compound & space group & system & functional & cell volume per atom [Å³/atom] & observed \\
\hline
Sr2Ge & Fm-3m & -1% uniaxial strain along [111] & AM05 & 36.5 & unstrained Sr2Ge (Pnma): volume = 33.67 Å³/atom (diffraction) \\
Cu3In & Pm-3m & - & DFT (LDA) & 13.0 & - \\
LuSbO4 & I41/a & - & DFT-r2SCAN & 12.1 & - \\
CuMo2Ti & F-43m & - & MS1 & 14.8 & - \\
IrPtTaZn & I-4m2 & - & DFT-PBEsol & 14.8 & - \\
In4SSeSn2 & I-4 & - & PBE0-1/3 & 31.5 & - \\
Lu2PtRu3 & R-3m & - & DFT-PBEsol & 16.9 & - \\
ClF6Na & R-3 & - & DFT-r2SCAN & 12.5 & - \\